DFT results

When ZnS2C2Se6F6 (space group R-3, No. 148) is calculated with rev-vdW-DF2, the volume is 20 Å³/atom. When Al6Ag2CoRu (space group P3m1, No. 156) (-2.4% biaxial strain parallel to (10-10)) is calculated with SevenNet-l3i5 (machine-learned potential), the volume is 16 Å³/atom. We ran GGA-PBEsol on CuBaPS4 (space group I-4, No. 82) and found that its volume is 25 Å³/atom. When zinc-blende Sn0.5Ge0.5 is calculated with AM05, the volume is 29 Å³/atom. When La2Cu2AlGa5 (space group Amm2) is calculated with r2SCAN+D3(BJ)-ATM, the volume is 19 Å³/atom. When Hf3Ge2 (space group P4/mbm, No. 127) (-2.4% biaxial strain parallel to (001)) is calculated with r²SCAN, the volume is 18 Å³/atom. We ran LDA on CaCdO2 (space group P4/nmm) and found that its volume is 13 Å³/atom. When USi3 (space group Pm-3m, No. 221) (+1% biaxial strain parallel to (001)) is calculated with LDA+SOC, the volume is 16 Å³/atom. When unstrained USi3 (Pm-3m) is measured, the volume is 16.36 Å³/atom (diffraction). We ran WC on TcAg2F6 (space group P-3m1, No. 164) and found that its volume is 13 Å³/atom. We ran PET-OMAD-S (machine-learned potential) on ordered Mg0.8Zn0.2Se (space group R3m, No. 160) and found that its volume is 25 Å³/atom. We ran GGA-PBEsol on MnRh5 (space group P-3m1, No. 164) and found that its volume is 13 Å³/atom. We ran HSE06+D3 on ordered BBr1.5I1.5 (space group Pm, No. 6) (pressurized to 2 GPa) and found that its volume is 31 Å³/atom. We ran MACE-MPA-0 (machine-learned potential) on LaYTa2O8 (space group C2) (-1% biaxial strain in the (001) plane) and found that its volume is 13 Å³/atom. When In4BAs4Sb (space group R3m, No. 160) is calculated with GGA-PBEsol, the volume is 27 Å³/atom. We ran GGA-PBEsol on IrMn2 (space group C2/m, No. 12) and found that its volume is 12 Å³/atom. When VSc3C2P2 (space group P-3m1, No. 164) is calculated with HSE06, the volume is 14 Å³/atom. When AgNi4Pd (space group F-43m, No. 216) is calculated with r²SCAN (remark: doubtful: a missing or small moment may come from starting with too little spin, or none), the volume is 12 Å³/atom. When C12H12Cl4AuN2 (space group P-1) (at 2 GPa) is calculated with rVV10, the volume is 11 Å³/atom. When Hf5Sb4 (space group I4/m, No. 87) is calculated with LDA, the volume is 23 Å³/atom. We ran PET-OMAD-S (machine-learned potential) on TiSb3P (space group Pm, No. 6) and found that its volume is 23 Å³/atom. We ran r2SCAN+D3(BJ) on C5H6N2O5 (space group P-1) and found that its volume is 9 Å³/atom. Experiment gives it a volume of 9.51 Å³/atom (298 K, diffraction). When Fe2As2TeSe (space group P-1) is calculated with HSE06, the volume is 17 Å³/atom. We ran PBEsol+D3(BJ) on ordered BeS0.5Se0.5 (space group I-42d, No. 122) (-3% biaxial strain parallel to (100)) and found that its volume is 15 Å³/atom. When CrCuTe2 (space group R-3m, No. 166) is calculated with r²SCAN, the volume is 28 Å³/atom. When RuAlMo4N2 (space group P-6m2, No. 187) (under uniaxial strain of -1% in the [11-20] direction) is calculated with GGA-PBEsol, the volume is 12 Å³/atom. We ran MACE-MPA-0 (machine-learned potential) on Ba4PBiSe (space group I4mm) and found that its volume is 45 Å³/atom. When Bi2ZrHf3As2 (space group P3m1, No. 156) is calculated with r²SCAN, the volume is 23 Å³/atom. When ordered Sr1.5Ca1.5Si5 (space group C2, No. 5) is calculated with r²SCAN, the volume is 23 Å³/atom. We ran r²SCAN on Cs3O4F (space group I4/mmm, No. 139) (pressurized to 8 GPa) and found that its volume is 20 Å³/atom. When Ir5MoSi4 (space group P4/mmm, No. 123) is calculated with HSE06, the volume is 13 Å³/atom. We ran GGA-PBEsol on SnIn7Ni4Rh2 (space group Pm, No. 6) and found that its volume is 19 Å³/atom. When CuVO3 (space group Im-3) is calculated with MACE-MPA-0 (machine-learned potential), the volume is 10 Å³/atom.